Computed values

rev-vdW-DF2 run on Bi2Pd [I4/mmm] finished: N(E) within ~0.2 eV of E_F = 0.413 states/eV per atom, average v_F = 8.590 10⁵ m/s
rev-vdW-DF2 run on Ge4OS3 [Pm], -2.4% uniaxial strain along [010], other dimensions held finished: computed band gap = 0.74 eV
Stillinger-Weber (force field) run on Cd7HgS6Te2 [P3m1] finished: average volume per atom = 26.9 Å³/atom
PBE run on HfMn [P-6m2] finished: N(E) within ~0.4 eV of E_F = 1.056 states/eV per atom, maximum local spin moment = 2.973 Bohr magnetons
PBE run on KCoF3 [P4/mmm] finished: average volume per atom = 13.8 Å³/atom; vs measured: KCoF3 (Pm-3m): volume = 13.49 Å³/atom (diffraction)
HSE06@PBE run on ZrAl6SrO12 [C2], -2% biaxial strain in the (100) plane finished: computed band gap = 5.59 eV
EAM (force field) run on CuNiCo [P3m1] finished: bulk modulus = 155 GPa
PBEsol run on rutile FeF2 [P4_2/mnm] finished: maximum local spin moment = 3.487 Bohr magnetons; vs measured: ordered moment = 3.93 μB (rutile, single crystal, for Fe, high-energy nonresonant magnetic x-ray diffraction)
GW (G0W0@PBE) run on ScNbO4 [P-4m2], at 2 GPa finished: computed band gap = 2.91 eV; vs measured: ScNbO4 (monoclinic wolframite-type, P2/c) at ambient pressure: band gap = 4.8 eV (powder, UV-vis diffuse reflectance)
r2SCAN+D3(BJ) run on RuO4 [C2/c], +1.5% biaxial strain in the (100) plane finished: m_e* = 2.44 mₑ
PET-OMat-S (machine-learned potential) run on rock-salt SiC [Fm-3m] finished: ΔE relative to R3m = 753.0 meV per atom
PBE run on spinel Co3Se4 [Fd-3m] finished: N(E) within ~0.4 eV of E_F = 0.698 states/eV per atom